Calculated properties

At the HSE06+D3 level, HfGeTe4 (space group Cmc21) shows a volume of 27.2 Å³ per atom. In the lab, HfGeTe4 (Cmc21) shows a volume of 29.03 Å³/atom (290 K, diffraction).
According to r2SCAN+rVV10, HoTe3 (space group Cmcm) (remark: 4f moments left out) has a magnetic moment of 0.00 μB per atom.
At the DFT (r2SCAN) level, the (100) surface plane of monoclinic B8NbP8Si15 (space group C2, #5) shows an ionization energy of 4.88 eV.
According to DD-RSH-CAM with spin-orbit coupling, monoclinic sodium yttrium pyrophosphate (space group P21, #4) has a calculated band gap of 10.10 eV.
At the DFT (r2SCAN) level, monoclinic Al48Ge11O96Si (space group C2/m, #12) shows a magnetic moment of 0.00 μB per atom.
At the DFT (LDA) level, orthorhombic N3Sc2Zr (space group Immm, #71) (compare: elements) shows a volume in LDA of 11.08 Å³ per atom and a formation energy in LDA of -2.301 eV per atom.
According to DFT (r2SCAN), the (101) surface plane of tetragonal GaLiNi2 (space group I4/mmm, #139) (no spin) has a surface energy of 1.56 J/m².
According to DFT (r2SCAN), Sr2GeSe4 (space group Ama2) has a density of 4.54 g/cm³, an energy above competing phases of -16 meV/atom and a cohesive energy of 4.02 eV/atom. Measurements on it find a density of 4.66 g/cm³ (orthorhombic, calculated from lattice parameters).
According to PBEsol, at the ground state's structure, orthorhombic ClSeY (space group Pmmn, #59) has an estimated depth of Ce³⁺'s 5d level below the conduction band of 0.45 eV.
At the r2SCAN+U level, a neutral oxygen monovacancy in tetragonal Li9O40V21 (space group I-4, #82) shows a change of the net moment by a vacancy of 2 μB.
At the DFT (r2SCAN) level, the (102) surface plane of tetragonal FeGeMn2N (space group P4/mmm, #123) (remark: perhaps lowered by a distortion) shows a surface energy of 1.31 J/m².
At the DFT (r2SCAN) level, triclinic Li2MnO10Si4 (space group P-1, #2) shows a formation energy of -2.76 eV per atom.
According to r2SCAN+rVV10, the (110) surface plane of rock-salt lutetium bismuthide has a work function of 4.10 eV.
According to DFT (r2SCAN), YPd6Cd5 (space group P2/m) has a volume of 17.6 Å³ per atom.
According to the study of doping limits (r2SCAN+rVV10, against HSE06's band edges), monoclinic Cd2MgTe3 (space group Cc, #9) has a n-type doping limit below the conduction-band bottom of 0.00 eV, a p-type doping limit above the valence-band top of 0.06 eV and a lower doping limit of 0.00 eV.
At the r2SCAN+rVV10 level, orthorhombic strontium bismuth tantalate (space group Cmc21, #36) shows a magnetic moment of 0.00 μB per atom.